Calculated properties

1. trigonal GaB₂P₃ (P3m1): PBE cell volume per atom 14.7 Å³/atom
2. tetragonal Ga₂PAs (P4̄m2): GFN1-xTB (tight binding) cell volume per atom 23.2 Å³/atom
3. tetragonal NbW₂ (I4/mmm): PBEsol cell volume per atom 16.2 Å³/atom
4. tetragonal YC2 (I4/mmm), at 6 GPa: r2SCAN+SOC cell volume per atom 13.3 Å³/atom; vs experiment: YC2 (I4/mmm) at ambient pressure: volume 13.95 Å³/atom (diffraction)